Simulation summary

At the HSE level, Cs2CdS2 [Ibam] (+0.8% biaxial strain in the (010) plane) shows a calculated lowest direct bandgap of 3.273 eV.

At the rSCAN level, wurtzite magnesium telluride (+4.5% [11-20]/[0001] shear strain) shows a calculated lowest direct bandgap of 2.998 eV. As measured, unstrained MgTe (β, wurtzite, P63mc) has a band gap of 3.49 eV (direct).

According to DD-RSH-CAM, ScInAl2O6 [P-3m1] (at 8 GPa) has a calculated lowest direct bandgap of 6.597 eV.

According to HSE, InGa3P3Sb [R3m] (+1% biaxial strain in the (0001) plane, other dimensions held) has a calculated lowest direct bandgap of 0.335 eV, a strain energy Es of 2.531 meV/atom and a mean in-plane stress (negative in compression) of 1.678 GPa.

According to DD-r2SCANH, zinc telluride (pressurized to 6 GPa) has a calculated lowest direct bandgap of 3.044 eV. Measurements on ZnTe (sphalerite, F-43m) at ambient pressure find a band gap of 2.25 eV (at Γ).

According to HSE, NbSbP2O10 [No. 99] has a calculated lowest direct bandgap of 3.363 eV.

According to optB88-vdW, AlIn4AgSe8 [No. 111] has a calculated lowest direct bandgap of 0.380 eV.

According to revTPSS, ceria (CeO2) [Fm-3m] (-4.5% biaxial strain in the (110) plane) has a calculated lowest direct bandgap of 2.149 eV. Measurements on unstrained CeO2 (fluorite, Fm-3m) find a smallest direct gap of 3.37 eV (powder, diffuse reflectance).

According to GW (G₀W₀@PBE), TiSi3C4 [P-4m2] has a calculated lowest direct bandgap of 1.928 eV.

According to DD-RSH-CAM+SOC, Al4Ga4TeSe7 [No. 156] (uniaxially strained by +1% along [11-20]) has a calculated lowest direct bandgap of 1.856 eV.

At the DD-RSH-CAM+SOC level, Pb3SnF4Br4 [No. 8] (uniaxially strained by +1.6% along [010]) shows a calculated lowest direct bandgap of 3.450 eV.

According to r²SCAN, TeSe3O [No. 1] ((010) in-plane biaxial strain of -1%) has a calculated lowest direct bandgap of 1.647 eV.